Simulation summary

crystal & symmetry & functional & cell volume per atom [Å³ per atom] & experiment \\
\hline
3C-silicon carbide & F-43m, #216 & r²SCAN+D3(BJ) & 10.2 & volume = 10.35 Å³/atom (diffraction) \\